First-principles data

With r2SCAN+D3(BJ), we obtain for a (010) slab of indium gallium nitride InGaN2 in No. 8 (8.4 Å thick film) a valence band maximum below the vacuum level of 5.65 eV. Calculations on a neutral aluminum-on-gallium antisite defect in a sheet of indium gallium aluminum telluride InGa2Al3Te6 (36-site supercell) with HSEsol (remark: doubtful) yield a valence band maximum below the vacuum level of 5.62 eV. Calculations on a two-dimensional crystal of tungsten molybdenum oxide WMoO6 in No. 6 (1 ML) with rev-vdW-DF2 (remark: doubtful) yield a valence band maximum below the vacuum level of 8.40 eV. With AM05, we obtain for the α-tin (110) surface in No. 227 (11.8 Å thick hydrogen-passivated film) a valence band maximum below the vacuum level of 4.38 eV. With PBE+D2, we obtain for a two-dimensional crystal of 3R-molybdenum disulfide in No. 160 (5 layers thick) (remark: doubtful) a valence band maximum below the vacuum level of 4.99 eV. When MoS2 (2H monolayer, P63/mmc) is measured, the ionisation energy is 6.02 eV (monolayer, UPS). Calculations on the (010) surface of Nb2AsP in Imm2 (3.4 Å film) with PBEsol yield a valence band maximum below the vacuum level of 4.92 eV. Calculations on the HfSiC2 (11-20) surface in No. 160 (9.9 Å thick film) with PBE yield a valence band maximum below the vacuum level of 3.71 eV. Calculations on the (110) surface of C in Fd-3m (3.8 Å film, hydrogen-capped) with r2SCAN+rVV10 yield a valence band maximum below the vacuum level of 3.96 eV. With LDA, we obtain for the tin disulfide (001) surface in No. 227 (5.3 Å thick film) a valence band maximum below the vacuum level of 5.99 eV. Experiment gives SnS2 (2H polytype, hexagonal layered, P-3m1) an ionisation energy of 6.44 eV (single crystal, (001) face, 300 K, XPS valence band and secondary electron cut-off). With HSE06, we obtain for the indium(I) bromide (010) surface in No. 63 (6.0 Å thick film) a valence band maximum below the vacuum level of 5.29 eV. With PBEsol, we obtain for a (11-20) slab of rubidium platinum carbide Rb2PtC2 in No. 164 (8.2 Å thick film) a valence band maximum below the vacuum level of 2.42 eV. Calculations on the CdZnSeTe (11-20) surface in No. 160 (8.6 Å thick film) with HSE06@PBE yield a valence band maximum below the vacuum level of 5.99 eV.